Calculated properties

formula; symmetry; system; theory; remark; result; expt.
NaCuNb2S4; P63mc; -; r2SCAN meta-GGA; -; "theoretical density 4.84 g/cm3; crystal binding energy relative to isolated atoms 4.89 eV atom⁻¹"; -
TlCu(SeO4)(OH); P2_1/m; -; r²SCAN+rVV10; -; magnetic moment per atom 0.00 μB/atom; -
rutile titanium dioxide; P4_2/mnm; -; HSE06+D3; -; "calculated min. direct gap 3.47 eV; theoretical density 4.38 g/cm3"; smallest direct gap = 3.2 eV (rutile), density = 4.2 g/cm³ (rutile, specific gravity)
Os2NbAl; Fm-3m; -; r2SCAN meta-GGA; -; "theoretical density 13.99 g/cm3; energy above the convex hull of competing phases -197 meV atom⁻¹; crystal binding energy relative to isolated atoms 7.12 eV atom⁻¹; electronic density of states at the Fermi level N(E_F) 0.06 per eV per atom"; -
Li2Mn(OH)6; R3; -; r²SCAN+rVV10; the magnetic order is undecided; magnetic moment per atom 0.20 μB/atom; -
CrOF; I4_1md; -; HSE06 hybrid DFT; -; calculated min. direct gap 4.55 eV; -
O3-cobalt dioxide; -; -; r2SCAN meta-GGA; -; average volume per atom 10.3 Å3/atom; CoO2 (Cm): volume = 10.12 Å³/atom (diffraction)
Sn3Se4; I-43d; -; DFT (PBE); -; ΔE_f -0.29 eV atom⁻¹; -
PtSi2P2; P2_1/c; -; HSEsol; -; ΔE_f -0.47 eV atom⁻¹; -
Na2GeTeO6; P2_1/c; -; r2SCAN meta-GGA; -; average volume per atom 10.3 Å3/atom; Na2GeTeO6 (P-31c): volume = 11.96 Å³/atom (diffraction)
tin(II) monofluorophosphate; Cc; -; r²SCAN+rVV10; -; energy of exfoliation 20.4 meV/Å^2; -
Sr2HfGeO6; I4/m; -; r2SCAN meta-GGA; -; "theoretical density 7.06 g/cm3; energy above the convex hull of competing phases 7 meV atom⁻¹; crystal binding energy relative to isolated atoms 6.17 eV atom⁻¹"; -
Mn5NiGa3; C2/m; -; DFT (PBE); -; ΔE_f -0.09 eV atom⁻¹; -
Cs2ReCl2F4; C2/m; -; r²SCAN+rVV10; -; calculated min. direct gap 2.11 eV; -
Au2SiS4; I222; -; r²SCAN+rVV10; -; average volume per atom 23.7 Å3/atom; -
CaMnO2; I4_1/amd; -; r²SCAN+U; -; average volume per atom 12.3 Å3/atom; -
beryllium silicon nitride; Pmc2_1; -; r2SCAN meta-GGA; -; average volume per atom 8.3 Å3/atom; BeSiN2 (Pna21): volume = 8.36 Å³/atom (diffraction)
TlFeOF2; Imma; -; r²SCAN+U; -; "theoretical density 7.69 g/cm3; energy above the convex hull of competing phases 92 meV atom⁻¹"; -
Ta6FeNi2; I4/mcm; -; r2SCAN meta-GGA; -; bulk modulus K 232 GPa; -
SrAcMnFeO6; F-43m; transition: Curie; r²SCAN+U fit to orders; -; "mean-field estimate of the Curie point from J_ij fitted to spin-configuration energies 358 K; Curie-Weiss temperature from energy mapping 285 K; width of the magnon spectrum from mapping the energies of magnetic orders onto a spin model 133 meV"; -
MgNi2TeO6; R3; -; r²SCAN+U; -; ΔE_f -1.65 eV atom⁻¹; -
LiMn2TeO6; Pc; -; r2SCAN meta-GGA; -; "largest site-resolved magnetic moment 4.03 μB; J_s 0.00 T; min(E_non-FM) − E_FM -25 meV per magnetic atom"; -
Lu2GeO5; C2/c; -; r2SCAN meta-GGA; -; average volume per atom 13.5 Å3/atom; -
CsVBr3; Pm-3m; -; r²SCAN+rVV10; -; average volume per atom 29.9 Å3/atom; CsVBr3 (P63/mmc): volume = 31.36 Å³/atom (diffraction)